monoclinic InVO4 (C2/m) / DD-r2SCANH with spin-orbit coupling / smallest vertical gap relative to the band gap E$_{g}$, both from DD-r2SCANH 0.12 eV
SnGe$_{4}$Te$_{4}$Se (R3m), temperature: 600, bands: hse06, carriers: holes, doping: 19 / phonons at Γ and the response to a field (r2SCAN+rVV10) / relative permittivity ε$_{r}$ (static, AMSET input) 84.1 / effective energy of the polar optical phonons 19 meV
Ca$_{2}$BeN$_{2}$ (I4/mmm), wavelength: 450, thickness: 1000, diameter: 30, bias: 2, gap: HSE06, bands: semilocal / a photodiode's simulation (drift-diffusion, with HSE06's gap and AMSET on r2SCAN's bands) / bandwidth (BW) as a photodiode 5.38 GHz / quantum efficiency η at λ = 450 nm 6 % / efficiency-bandwidth product 0.34 GHz / saturation current density J$_{sat}$ 1252.7 A/cm²
cubic perovskite BaSnO$_{3}$ / r2SCAN0 / magnetic moment per atom 0.00 Bohr magnetons per atom
TmCo₂Ga₃ (P6/mmm) / DFT (r2SCAN) (remark: 4f levels left out) / theoretical VBM–CBM gap 0.00 eV
Bi$_{3}$Mo$_{2}$AsO$_{12}$ (P1) / DFT (r2SCAN) / phononic thermal conductivity κ$_{ph}$ parallel to the crystallographic a axis at room temperature from the BTE at the r2SCAN level 1.85 W m⁻¹ K⁻¹ / b-axis lattice thermal conductivity at room temperature from the Boltzmann transport equation with r2SCAN 1.84 W m⁻¹ K⁻¹ / r2SCAN BTE lattice thermal conductivity along c at room temperature 1.52 W m⁻¹ K⁻¹ / thermal-conductivity-weighted median phonon mean free path at room temperature from r2SCAN BTE calculations 14.3 nm / average LTC at room temperature excluding isotope scattering, from r2SCAN Boltzmann transport calculations 1.72 W m⁻¹ K⁻¹ / four-phonon scattering rate of heat-carrying phonons normalized to their total rate at room temperature (Boltzmann equation, r2SCAN functional) 10.4 %
LiCa$_{3}$Ni (Pnma), spin-orbit: if heavy / DFT (r2SCAN) / logarithmic average phonon frequency ω$_{log}$ 11.9 meV / λ⟨ω²⟩ (r2SCAN, with any SOC correction) 52 meV²
YMoN$_{3}$ (C2/c) / DFT (r2SCAN) / magnetic moment per atom 0.00 Bohr magnetons per atom
Mn$_{3}$Si$_{2}$Se$_{6}$ (P$\bar{3}$1c) / HSE06, on the structure from r2SCAN / ε$_{∞}$ (HSE06) 7.06
LaCdAl (C2/m) / DFT (r2SCAN) / volume 25.7 Å³ per atom
ZnAlSbTe (Pmn2$_{1}$), temperature: 300, grain: 20 / hybrid DFT (HSE06) / κ$_{L}$ along the highest-κ$_{L}$ direction (BTE, HSE06, 300 K) 14.54 W m⁻¹ K⁻¹ / average isotopically pure lattice thermal conductivity at room temperature (BTE, HSE06) 14.21 W m⁻¹ K⁻¹ / fractional four-phonon scattering rate Γ$_{4}$/Γ$_{tot}$ of heat-carrying phonons at room temperature from the HSE06 Boltzmann transport equation (BTE) 13.7 % / mean free path above which phonons carry half of the heat at room temperature (Boltzmann transport, HSE06) 216.6 nm / κ$_{L}$ along a at room temperature (HSE06, BTE) 14.54 W m⁻¹ K⁻¹ / phononic thermal conductivity κ$_{ph}$ parallel to the crystallographic b axis at room temperature from the BTE at the HSE06 level 13.32 W m⁻¹ K⁻¹
AgCuAl$_{2}$S$_{4}$ (I$\bar{4}$2m), (001) face / r2SCAN+rVV10 / E$_{surf}$ 0.78 J/m²
Zn$_{2}$TeSe (R3m) / hybrid DFT (HSE06) / volume 26.1 Å³ per atom
rocksaline MgMoN$_{2}$ / rev-vdW-DF2 / volume 9.7 Å³ per atom [observed: volume 9.68 Å³/atom (298 K, diffraction)]
Ga5As3Te3 (Pmm2) / DFT (r2SCAN) / crystallographic density D$_{x}$ 5.43 g/cm^3 / energy above the convex hull of competing phases 19 meV atom⁻¹ / cohesive energy 3.10 eV/atom
CaTi$_{2}$SnO$_{6}$ (Pmc2$_{1}$) / r2SCAN+rVV10 / formation energy from the elements -3.00 eV/atom
Sc$_{3}$O$_{4}$Br (Cmcm) / DFT (r2SCAN) / low-frequency dielectric constant 17.0
AlVO$_{4}$ (P$\bar{1}$) / r2SCAN+U / r2SCAN+U BTE 4ph share of heat-carrying phonon scattering at room temperature 8.0 %
SmAsTe (Pnma) / r2SCAN+rVV10 (remark: 4f moments left out) / magnetic moment per atom 0.00 Bohr magnetons per atom
In$_{2}$GeSe (I$\bar{4}$2d) / r2SCAN with spin-orbit coupling / signed inversion gap at the r2SCAN level (positive if normal, negative if inverted) 0.17 eV
Cd2ZnSe3 (Imm2) / strained cells' stresses (r2SCAN+rVV10) / longitudinal modulus C$_{L}$ as entered in AMSET 82 GPa
Ra$_{2}$BaO$_{3}$ (P$\bar{3}$m1) / hybrid DFT (HSE06) / theoretical VBM–CBM gap 3.18 eV
Sc$_{3}$AuO (Imma), (001) face / r2SCAN+rVV10 / E$_{surf}$ 1.92 J/m²
RbLiHgTe$_{2}$ (I$\bar{4}$m2) / r2SCAN+rVV10 / formation energy from the elements -0.88 eV/atom